- double perovskite LiLa<sub>2</sub>RuO<sub>6</sub>: PET-OMat-S (machine-learned potential) (remark: not the ground state) mean atomic volume 12.6 Å³/atom [experiment: volume 12.20 Å³/atom (diffraction)]